DFT results

wurtzite aluminium arsenide was studied in revTPSS, where its atomic volume equals 23.0 Å³/atom. In experiments on AlAs (F-43m), the volume is 22.67 Å³/atom (diffraction).
FeSr$_{2}$O$_{3}$F in P4/nmm, No. 129 was studied in MACE-MPA-0 (machine-learned potential), where its atomic volume equals 14.6 Å³/atom. Measurements on it find a volume of 14.05 Å³/atom (293 K, diffraction).
SbAuS3 in R3c (at 0.5 GPa) was studied in LDA, where its atomic volume equals 21.9 Å³/atom.
Within r2SCAN, TiFeLa$_{2}$S$_{6}$ in Fm-3m, No. 225 (at 6 GPa) is found to have an atomic volume of 18.6 Å³/atom.
GaAlCO in R3m, No. 160 (at 10 GPa) was studied in MACE-MPA-0 (machine-learned potential), where its atomic volume equals 11.5 Å³/atom.
Within PBEsol, fcc potassium metal (remark: doubtful) is found to have an atomic volume of 71.0 Å³/atom. In experiments on K (Im-3m), the volume is 72.23 Å³/atom (78 K, diffraction).
GeSi3 in Fmm2 was studied in PBE, where its atomic volume equals 22.4 Å³/atom.
Within PBEsol, AlCuCoW in P4mm, No. 99 (+1% uniaxial strain parallel to [100]) is found to have an atomic volume of 12.6 Å³/atom.
Hf2ZrMoO8 in Amm2 was studied in SevenNet-0 (machine-learned potential), where its atomic volume equals 11.2 Å³/atom.
Within PBE, GaScCu$_{2}$O$_{4}$ in P-3m1, No. 164 is found to have an atomic volume of 12.2 Å³/atom.
cubic cadmium(II) fluoride (at 3 GPa) was studied in PET-MAD-S 1.6 (machine-learned potential), where its atomic volume equals 12.7 Å³/atom. Measurements on CdF2 (Fm-3m) at ambient pressure find a volume of 13.03 Å³/atom (diffraction).
ordered In$_{0.25}$Al$_{0.75}$P in R3m, No. 160 ((10-10) biaxial strain, ε = -0.75%) was studied in GFN1-xTB (tight binding), where its atomic volume equals 22.5 Å³/atom.
Within PBEsol, InGa2AlAs4 in Pm (+1.6% uniaxial strain along [010]) is found to have an atomic volume of 24.2 Å³/atom.
4H-carborundum (-2% uniaxial strain parallel to [0001]) was studied in MEAM (force field), where its atomic volume equals 10.2 Å³/atom. As measured, unstrained SiC (27-layer polytype, R3m) has a volume of 10.34 Å³/atom (diffraction).
Cd$_{3}$YSi$_{2}$ in P6/mmm, No. 191 was studied in PET-OMat-S (machine-learned potential), where its atomic volume equals 21.9 Å³/atom.
Cu$_{2}$Ni in I4/mmm, No. 139 ((001) biaxial strain, ε = +0.8%) was studied in PBE, where its atomic volume equals 11.6 Å³/atom.
Within PBEsol, ZrTi3MoN5 in R3m (-0.8% biaxial strain in the (0001) plane) is found to have an atomic volume of 9.8 Å³/atom.
Within PBE+D3(BJ), WHfS$_{2}$Se$_{2}$ in P3m1, No. 156 (at 1 GPa) is found to have an atomic volume of 20.1 Å³/atom.
Within LDA, MoNbN$_{2}$ in P-3m1, No. 164 (at 15 GPa) is found to have an atomic volume of 9.7 Å³/atom.
Al$_{2}$GaScP$_{4}$ in P4/mmm, No. 123 ((001) biaxial strain, ε = +2%) was studied in r2SCAN, where its atomic volume equals 17.5 Å³/atom.
CuNi$_{2}$Co$_{3}$ in P-3m1, No. 164 was studied in EAM (force field), where its atomic volume equals 11.2 Å³/atom.
rhombohedral potassium niobium oxide was studied in LDA, where its atomic volume equals 12.4 Å³/atom. As measured, KNbO3 (P4mm) has a volume of 12.98 Å³/atom (diffraction).
Within BLYP, In3AlP3Sb in Pmm2 is found to have an atomic volume of 29.2 Å³/atom.
Al$_{10}$CoTa in R-3, No. 148 was studied in PBEsol, where its atomic volume equals 15.2 Å³/atom.